| Compound | Symmetry | Case | Theory | Remark | Result | lab value |
|---|---|---|---|---|---|---|
| FeMnNi3 | Cmcm | at 2.5 GPa | DFT-r2SCAN | - | a-axis lattice constant 3.325 Å; cell length b 18.52 Å; unit-cell parameter c 3.703 Å; mass density 8.355 g cm⁻³; mean nearest-neighbour distance 2.439 Å; distance from manganese to the closest atom in its first coordination shell 2.488 Å | - |
| C | R-3m | +1% uniaxial strain along [0001] | r2SCAN+rVV10 | - | a-axis lattice constant 2.455 Å; unit-cell parameter c 20.70 Å; mass density 2.214 g cm⁻³; mean nearest-neighbour distance 1.418 Å; distance from carbon to the closest atom in its first coordination shell 1.418 Å; maximum first-shell bond length around carbon 1.418 Å | unstrained C (phase not stated): density = 3.52 g/cm³ (single crystal, 298 K, listed as crystal) |
| trigonal Pt2ZnGe2 | P-3m1, trigonal | at 8 GPa | DFT-r2SCAN | - | a-axis lattice constant 4.247 Å; unit-cell parameter c 5.109 Å; mass density 12.50 g cm⁻³; mean nearest-neighbour distance 2.504 Å | - |
| orthorhombic VMnIrRh | Pmmm, orthorhombic | +1.5% biaxial strain in the (001) plane | DFT-PBEsol | doubtful | a-axis lattice constant 3.677 Å; cell length b 3.825 Å; unit-cell parameter c 3.730 Å; mass density 12.69 g cm⁻³; mean nearest-neighbour distance 2.619 Å; distance from manganese to the closest atom in its first coordination shell 2.619 Å | - |
| tetragonal Ni8B3C | P422, tetragonal | - | DFT-r2SCAN | - | a-axis lattice constant 4.888 Å; unit-cell parameter c 4.270 Å; mass density 8.368 g cm⁻³; mean nearest-neighbour distance 2.093 Å; distance from boron to the closest atom in its first coordination shell 2.094 Å; maximum first-shell bond length around boron 2.135 Å | - |
| tetragonal Pb4SnSTe4 | I4/mmm, tetragonal | - | DFT-HSE06 | - | a-axis lattice constant 4.535 Å; unit-cell parameter c 31.86 Å; mass density 7.551 g cm⁻³; mean nearest-neighbour distance 3.098 Å; distance from tin to the closest atom in its first coordination shell 3.119 Å; maximum first-shell bond length around tin 3.207 Å | - |
| Sr2Rh2Ni | Immm | - | DFT-PBEsol | - | a-axis lattice constant 4.363 Å; cell length b 5.112 Å; unit-cell parameter c 9.420 Å; mass density 6.950 g cm⁻³; mean nearest-neighbour distance 2.767 Å | - |
| TiNb2Si2 | P4/mbm | -2.25% biaxial strain in the (001) plane | DFT-r2SCAN | - | a-axis lattice constant 6.516 Å; unit-cell parameter c 3.550 Å; mass density 6.387 g cm⁻³; mean nearest-neighbour distance 2.477 Å; distance from niobium to the closest atom in its first coordination shell 2.557 Å; maximum first-shell bond length around niobium 2.658 Å | - |
| Ni2Ge | P4/nmm | -1% biaxial strain in the (001) plane | DFT-r2SCAN | - | a-axis lattice constant 3.455 Å; unit-cell parameter c 6.013 Å; mass density 8.793 g cm⁻³; mean nearest-neighbour distance 2.318 Å; distance from nickel to the closest atom in its first coordination shell 2.300 Å; maximum first-shell bond length around nickel 2.729 Å | - |
| orthorhombic CaVB3O7 | Cmme, orthorhombic | - | PBE+U | - | a-axis lattice constant 8.035 Å; cell length b 11.93 Å; unit-cell parameter c 4.602 Å | - |
| triclinic tetrathiafulvalene (C6H4S4) | - | at 1.5 GPa | r2SCAN+D3(BJ) | - | a-axis lattice constant 7.493 Å; cell length b 8.153 Å; unit-cell parameter c 12.35 Å; mass density 1.881 g cm⁻³; mean nearest-neighbour distance 1.305 Å; distance from carbon to the closest atom in its first coordination shell 1.078 Å | C6H4S4 (P-1): a = 8.31, b = 12.78, c = 7.958 Å (100 K, X-ray diffraction, on the paper's own axes) |
| rhombohedral Sn4Si3 | R3m, rhombohedral | - | DFT-r2SCAN | - | a-axis lattice constant 4.300 Å; unit-cell parameter c 74.26 Å; mass density 4.685 g cm⁻³; mean nearest-neighbour distance 2.597 Å | - |
| Nb3W2Mo4 | P-3m1 | - | DFT-r2SCAN | - | a-axis lattice constant 4.512 Å; unit-cell parameter c 8.346 Å; mass density 11.62 g cm⁻³; mean nearest-neighbour distance 2.745 Å | - |
| orthorhombic Ag3Au5Al6 | Amm2, orthorhombic | at 10 GPa | DFT-r2SCAN | - | a-axis lattice constant 4.733 Å; cell length b 4.733 Å; unit-cell parameter c 19.14 Å; mass density 11.39 g cm⁻³; mean nearest-neighbour distance 2.619 Å; distance from aluminum to the closest atom in its first coordination shell 2.564 Å | - |
| orthorhombic ordered Zn0.75Hg0.25S0.75Te0.125Se0.125 | Imm2, orthorhombic | +0.8% biaxial strain in the (001) plane | DFT-HSE06 | - | a-axis lattice constant 8.070 Å; cell length b 8.092 Å; unit-cell parameter c 11.26 Å; mass density 5.386 g cm⁻³; mean nearest-neighbour distance 2.401 Å; distance from tellurium to the closest atom in its first coordination shell 2.597 Å | - |
| orthorhombic EuNi10Ga3 | Fmm2, orthorhombic | - | PBE+U | - | a-axis lattice constant 11.31 Å; cell length b 11.38 Å; unit-cell parameter c 11.54 Å | - |